Calculated properties

Ge6 Si5 Sn1 (#8)
functional: WC
volume: 22.8 Å^3/atom

B2 NiGa (#221)
functional: PBEsol
volume: 11.9 Å^3/atom
measured: volume 12.02 Å³/atom (diffraction)

Pd1 Si1 (#119)
functional: LDA
volume: 14.9 Å^3/atom
measured: Pd1 Si1 (Pnma): volume 14.51 Å³/atom (diffraction)

intermetallic PdSn (#194)
functional: LAK
volume: 21.6 Å^3/atom
measured: PdSn (Pnma): volume 18.74 Å³/atom (diffraction)

Al6 As3 P1 Sb2 (#8), pressurized to 8 GPa
functional: PBE
volume: 22.6 Å^3/atom

intermetallic MoZn₃ (#221)
functional: PET-OMat-S (machine-learned potential)
volume: 14.5 Å^3/atom

NiPt (R-3m)
functional: PBE
volume: 13.6 Å^3/atom

Fe2Mn (I4/mmm), -1.5% uniaxial strain along [110]
functional: PET-OMat-S (machine-learned potential)
volume: 11.1 Å^3/atom

In3GaSb2As2 (P-4m2)
functional: PBE+D3
volume: 31.0 Å^3/atom

Mg5ZnO6 (P-3m1)
functional: MACE-MPA-0 (machine-learned potential)
volume: 9.7 Å^3/atom

Zn4STe2Se (Pmm2)
functional: LDA
volume: 23.2 Å^3/atom

TiMo₂NiSi₄ (titanium molybdenum nickel silicide) (#6), uniaxial strain ε = -1% along [100]
functional: SevenNet-0 (machine-learned potential)
remark: doubtful: it relaxed to a cell whose proportions differ from the given one's by over 8%
volume: 13.7 Å^3/atom